First-principles data

According to r2SCAN meta-GGA, FeCo2B in Pnma (-1.2% biaxial strain in the (010) plane) has an average DOS within approximately ±0.4 eV of the Fermi level of 0.644 states/eV per atom, a spin polarization near the Fermi level of -57.00 %, a largest on-site spin moment of 2.813 Bohr magnetons, a strain-induced change in total energy of 2.943 meV per atom and a mean in-plane stress σ∥ (positive = tensile) of -4.330 GPa.
At the HSE06 hybrid DFT level, WTa3S7Te in Pm shows an average DOS within approximately ±0.4 eV of the Fermi level of 0.346 states/eV per atom.
According to HSE06 hybrid DFT, Ti8Fe6IrPt in I4/mmm (-3% biaxial strain in the (110) plane, other dimensions held) has an average DOS within approximately ±0.4 eV of the Fermi level of 0.379 states/eV per atom, a strain-induced change in total energy of 41.88 meV per atom and a mean in-plane stress σ∥ (positive = tensile) of -17.54 GPa.
According to TASK, Re2SSeTe2 in P3m1 has an average DOS within approximately ±0.4 eV of the Fermi level of 0.810 states/eV per atom.
Experimentally, NbO2 (tetragonal, I41/a) has a shear modulus of 97.19 GPa (296 K, Hill average from single-crystal constants, ultrasonic pulse), a Poisson's ratio of 0.319 (296 K, Hill average from single-crystal constants, ultrasonic pulse) and a longitudinal speed of sound of 7.877 km/s (298 K, Hill average from single-crystal constants, ultrasonic pulse). At the DFT (PBEsol) level, NbO2 (niobium dioxide) in C2/m shows an average DOS within approximately ±0.4 eV of the Fermi level of 0.311 states/eV per atom, an isotropic shear modulus μ (Hill approximation) of 46.47 GPa, a Young's modulus E in the Hill approximation of 128.2 GPa, a relative total energy (I41/a phase taken as zero) of 35.10 meV per atom, a Poisson's ratio (Voigt–Reuss–Hill average) of 0.380 and a speed of sound (longitudinal, polycrystalline) of 6.798 km/s.
At the r2SCAN meta-GGA level, Sc5GeSeS4 in C2/m (+1.2% biaxial strain in the (010) plane) shows an average DOS within approximately ±0.4 eV of the Fermi level of 0.227 states/eV per atom, a strain-induced change in total energy of 3.357 meV per atom and a mean in-plane stress σ∥ (positive = tensile) of 2.130 GPa.
According to DFT (PBEsol), Ca2FeRu3Si2P2 in Cm has an average DOS within approximately ±0.4 eV of the Fermi level of 0.528 states/eV per atom and a ΔE relative to the C2 configuration of -2.001 meV per atom.
According to MVS, Hf3Co6B3Si2Ge in Fmm2 (-2.25% biaxial strain in the (001) plane, other dimensions held) has an average DOS within approximately ±0.4 eV of the Fermi level of 0.499 states/eV per atom.
At the r2SCAN meta-GGA level, Nb2RuCu3 in P6_3/mmc shows an average DOS within approximately ±0.4 eV of the Fermi level of 0.892 states/eV per atom, an isotropic shear modulus μ (Hill approximation) of 61.16 GPa, a Young's modulus E in the Hill approximation of 166.7 GPa, an elastic stiffness constant C11 of 288.6 GPa, an elastic stiffness constant C12 of 208.7 GPa and an elastic stiffness constant C13 of 128.3 GPa.
According to r2SCAN meta-GGA, Au4Sn2BiSb in Fmmm has an average DOS within approximately ±0.4 eV of the Fermi level of 0.446 states/eV per atom.
At the DFT (PBEsol) level, Sc2Ti6AsP3 in Amm2 shows an average DOS within approximately ±0.4 eV of the Fermi level of 0.757 states/eV per atom.
At the HSE06 hybrid DFT level, Pt6Te5S in R32 (on the lattice of Pd6Te5S) shows an average DOS within approximately ±0.4 eV of the Fermi level of 0.429 states/eV per atom.
At the DFT (PBEsol) level, Ir2CoNiSi2 in P3m1 shows an average DOS within approximately ±0.4 eV of the Fermi level of 0.553 states/eV per atom.
At the optPBE-vdW level, Ti2FePt9 in P4/mmm (remark: not the ground state) shows an average DOS within approximately ±0.4 eV of the Fermi level of 0.747 states/eV per atom, a spin polarization near the Fermi level of -31.18 % and a largest on-site spin moment of 3.288 Bohr magnetons.
According to DFT (PBEsol), Pt2Cu4Al9 in P-3m1 has an average DOS within approximately ±0.4 eV of the Fermi level of 0.242 states/eV per atom.
According to DFT (PBEsol), Hg2GeSiAs4 in Fmm2 has an average DOS within approximately ±0.4 eV of the Fermi level of 0.263 states/eV per atom and a ΔE relative to the I-4 configuration of 66.79 meV per atom.
According to SCAN, LiNbIrAl in P4_222 has an average DOS within approximately ±0.4 eV of the Fermi level of 0.453 states/eV per atom.
According to r2SCAN meta-GGA, Ti2FePd9 in P4/mmm (+4.5% shear strain between [001] and [100]) has an average DOS within approximately ±0.4 eV of the Fermi level of 0.478 states/eV per atom, a spin polarization near the Fermi level of -18.53 % and a largest on-site spin moment of 3.561 Bohr magnetons.
At the WC level, L10 NiMn (on the lattice of RuMn) shows an average DOS within approximately ±0.4 eV of the Fermi level of 1.100 states/eV per atom and a largest on-site spin moment of 3.103 Bohr magnetons.
At the HSE06 hybrid DFT level, La6Co2Pd in P-31m (P-31m order with 33% unlike pairs) shows an average DOS within approximately ±0.4 eV of the Fermi level of 0.844 states/eV per atom.
According to r2SCAN meta-GGA, Ir2NiCuAl2 in P4mm (-3.6% uniaxial strain along [110]) has an average DOS within approximately ±0.4 eV of the Fermi level of 0.509 states/eV per atom, a strain-induced change in total energy of 16.23 meV per atom and a σ_uniaxial (tensile > 0) of -11.02 GPa.
According to HISS, Sn2Si4C5Ge in Pmm2 (at 15 GPa) has an average DOS within approximately ±0.4 eV of the Fermi level of 0.043 states/eV per atom.
In experiments on La2NiO4 (Cmce) at ambient pressure, the ordered moment is 1.7 μB (for Ni, roughly, by neutron diffraction). At the DFT (PBEsol) level, La2NiO4 in Cmce (at 5 GPa) shows an average DOS within approximately ±0.4 eV of the Fermi level of 0.259 states/eV per atom, a spin polarization near the Fermi level of -40.37 % and a largest on-site spin moment of 0.411 Bohr magnetons.
At the r2SCAN meta-GGA level, ZnFeO2 in Pmmm shows an average DOS within approximately ±0.4 eV of the Fermi level of 0.437 states/eV per atom and a largest on-site spin moment of 3.565 Bohr magnetons.